Q: What does r2SCAN+rVV10 give for Pb2Sn2TeSSe2 in No. 123 (-0.75% biaxial strain in the (100) plane)?
A: The volume is 28.3 Å^3/atom.

Q: What does DFT (r2SCAN) give for BaCaTi2O6 in No. 123?
A: The volume is 12.1 Å^3/atom.

Q: What does PBE+U give for RbFeAsO4 in No. 33?
A: The volume is 18.2 Å^3/atom.

Task: estimate the PET-OMAD-S (machine-learned potential) result for Zr2Ti3N5 in C2/m (+1.5% biaxial strain in the (001) plane).
Answer: volume 10.5 Å^3/atom

Q: What does MEAM (force field) give for CsCl-type LiMg (at 6 GPa)?
A: The volume is 16.2 Å^3/atom.

Task: estimate the PET-MAD-S 1.6+D3(BJ) (machine-learned potential) result for W2Mo2SSe7 in No. 156.
Answer: volume 20.3 Å^3/atom

Task: estimate the DFT-LDA result for GeSb2Te4 in I-4m2.
Answer: volume 30.6 Å^3/atom

Task: estimate the revTPSS result for WS3 in No. 130.
Answer: volume 26.0 Å^3/atom

Q: What does DFT (PBE) give for Fe2CoPd in P4/mmm?
A: The volume is 12.7 Å^3/atom.

Q: What does DFT (PBE) give for ordered Ga0.5Al0.5N in No. 160?
A: The volume is 11.2 Å^3/atom.

Task: estimate the DFT (PBE) result for InGaPSb in R3m.
Answer: volume 28.1 Å^3/atom

Task: estimate the DFT (PBEsol) result for Sr2TiSnS6 in No. 164.
Answer: volume 22.3 Å^3/atom

Q: What does DFT (PBEsol) give for MgAl2CGe in No. 156 (at 1.5 GPa)?
A: The volume is 15.1 Å^3/atom.

Q: What does GFN1-xTB (tight binding) give for ordered AlP0.8As0.2 in No. 119?
A: The volume is 21.5 Å^3/atom.

Q: What does MACE-MPA-0+D3(BJ) (machine-learned potential) give for AgInSTe in P1 (P1 order with 58% unlike pairs)?
A: The volume is 28.6 Å^3/atom.

Q: What does rSCAN give for Sc2PBr in No. 123?
A: The volume is 18.7 Å^3/atom.

Q: What does DFT (PBE) give for VRuSi in No. 46?
A: The volume is 13.6 Å^3/atom.

Q: What does DFT (PBEsol) give for YScInN3 in P3m1 (-1% uniaxial strain along [0001])?
A: The volume is 12.6 Å^3/atom.

Q: What does PET-MAD-S 1.6 (machine-learned potential) give for HfGeSi in Fdd2 (at 1.5 GPa)?
A: The volume is 16.6 Å^3/atom.

Task: estimate the PET-OMat-S (machine-learned potential) result for B2 RuTi in Pm-3m.
Answer: volume 14.6 Å^3/atom
As measured, it has a volume of 14.47 Å³/atom (diffraction).

Task: estimate the DFT (r2SCAN) result for Nb2MoN3 in No. 187.
Answer: volume 10.5 Å^3/atom

Task: estimate the DFT (PBE) result for HfMoP2 in No. 44 (-2.4% uniaxial strain along [100]).
Answer: volume 16.1 Å^3/atom

Task: estimate the DFT (r2SCAN) result for ordered W0.375Mo0.625N in No. 164 (at 6 GPa).
Answer: volume 9.9 Å^3/atom

Task: estimate the DFT (PBE) result for MoSi2-type Ti2Zn in No. 139.
Answer: volume 16.3 Å^3/atom

Q: What does PBE+D3(BJ) give for NbHfSe2Te2 in P-6m2 (at 3 GPa)?
A: The volume is 23.4 Å^3/atom.

Task: estimate the CHGNet 0.3.0 (machine-learned potential) result for YSc2Al2N5 in No. 160.
Answer: volume 11.0 Å^3/atom

Task: estimate the r2SCAN+D3(BJ) result for VGe2Sb in No. 156.
Answer: volume 22.5 Å^3/atom

Q: What does DFT (PBEsol) give for Ta2WRu9 in P4/mmm (+0.5% biaxial strain in the (001) plane)?
A: The volume is 14.3 Å^3/atom.

Task: estimate the SevenNet-l3i5 (machine-learned potential) result for Cu5Co3 in No. 187.
Answer: volume 12.4 Å^3/atom

Q: What does DFT-LDA give for ordered W0.5Mo0.5Te2 in No. 187 (+3% biaxial strain in the (0001) plane)?
A: The volume is 25.2 Å^3/atom.

Task: estimate the DFT (PBEsol) result for LaPd2 in No. 191 (+1% biaxial strain in the (0001) plane).
Answer: volume 21.8 Å^3/atom

Q: What does SCAN give for fcc Ni?
A: The volume is 10.3 Å^3/atom.
As measured, it has a volume of 10.94 Å³/atom (diffraction).